At the DFT (PBEsol) level, tetragonal GaSnBi (I4mm, #107) (+1% equibiaxial strain in (100)) (remark: doubtful) shows a strain-induced change in total energy of 0.905 meV/atom.
According to DFT (PBEsol), orthorhombic MnFe14Si (Cmmm, #65) (+2.25% strain applied along the [100] axis) has a lattice parameter a of 5.685 Å, a b-axis lattice constant of 7.795 Å, a unit cell dimension c of 7.815 Å, a mass density of 8.293 g/cc, an average nearest-neighbor distance of 2.406 Å and a d_min(Si–first shell) of 2.412 Å.
According to r2SCAN meta-GGA, rhombohedral AuVS2 (R-3m, #166) has a volume of 17 Å³/atom. As measured, AuVS2 (P63/mmc) has a volume of 16.49 Å³/atom (diffraction).
At the r2SCAN meta-GGA level, orthorhombic SnPtS4 (Pma2, #28) shows a volume of 22 Å³/atom.
At the LMBJ level, tetragonal ordered Si0.5Ge0.5O2 (I-4, #82) (applied [100]–[001] shear of +5.4%) shows a calculated smallest valence-to-conduction band gap at the same k-point of 7.881 eV.
At the rSCAN level, monoclinic AgBi2S3Cl (P21/m, #11) shows an electron effective mass m* of 0.32 m_e.
According to HSE06 hybrid DFT, beta-gallium(III) selenide (Cc, #9) (+0.5% strain applied along the [010] axis) has a calculated smallest valence-to-conduction band gap at the same k-point of 2.123 eV, a strain-induced change in total energy of 0.043 meV/atom and a uniaxial stress (+ tensile, − compressive) of 0.218 GPa. Experiment gives unstrained Ga2Se3 (β, Cc) a band gap of 1.98 eV (300 K, electrical).
According to DFT-LDA, alpha-bismuth telluride (+2.4% strain applied along the [0001] axis) (remark: doubtful: the gap is so narrow that the bands may be inverted) has an electron effective mass m* of 0.08 m_e. In the lab, unstrained Bi2Te3 (tetradymite, R-3m) shows an electron mass of 0.58 m_e (density-of-states).